DFT results

Within HSE06@PBE, a sheet of Hf2S3Se is found to have an E$_{vac}$ − E$_{VBM}$ of 6.56 eV.
Within DFT-r2SCAN, In2Ga2AlAs5 [Cm] (+1.5% uniaxial strain along [001]) is found to have a calculated lowest direct bandgap of 0.609 eV.
Within DFT-PBEsol, cubic TaMoW$_2$ [F$\bar{4}$3m] is found to have a crystallographic density D$_x$ of 16.72 g/cm^3, an average nearest-neighbor distance ⟨d$_{NN}$⟩ of 2.750 angstrom, a lattice constant a of 6.350 angstrom and a mean bond length between the Mo site and its 8 nearest neighbours of 2.750 angstrom.
ZnTe [P63mc] was studied in SevenNet-l3i5 (machine-learned potential) (remark: without LO-TO splitting), where its highest optical phonon frequency at Γ equals 177 cm-1. As measured, ZnTe (zinc blende, F-43m) has a highest zone-centre phonon of 177 cm⁻¹ (single crystal, 300 K, off-resonance Raman).
rhombohedral Ti$_2$RuFeO$_6$ [R3] (at 4.5 GPa) was studied in PET-OMAD-S (machine-learned potential), where its volume equals 9.4 Å³ per atom.
Within DFT-HSE06, κ-Ga2O3 [Pna21] is found to have a calculated lowest direct bandgap of 4.281 eV. As measured, it has a smallest direct gap of 5.0 eV (ε (κ)).
4H-tin(IV) sulfide was studied in PBE+D3(BJ), where its ε$_s$ equals 14.9. Measurements on SnS2 (P-3m1) find a static permittivity of 6.2 (along c).
trigonal ScSnGeSbSe$_5$ [P3m1] (under biaxial strain of -2% in the (0001) plane) was studied in rVV10, where its volume equals 25.6 Å³ per atom.
Within MACE-MPA-0 (machine-learned potential), tetragonal Fe$_2$PtNi [I4/mmm] is found to have a lowest q = 0 optical phonon frequency ν$_{opt}$ (minus sign if imaginary) of 142.5 cm-1.
tetragonal Sr$_2$MnFeO$_6$ [P4/mmm] was studied in LDA+U, where its average DOS within approximately ±0.2 eV of the Fermi level equals 0.207 states/eV per atom, its spin polarization around the Fermi energy equals 9.76 % and its largest local magnetic moment (spin contribution) equals 3.622 μ_B.
Within GLLB-SC, monoclinic AlScTa$_2$O$_8$ [P2] (at 4 GPa) is found to have a calculated electronic band gap of 6.36 eV.
cubic BaZrO3 [Pm-3m] was studied in PW91, where its calculated lowest direct bandgap equals 3.411 eV. Experiment gives it a smallest direct gap of 5.3 eV (cubic perovskite, Gamma-Gamma).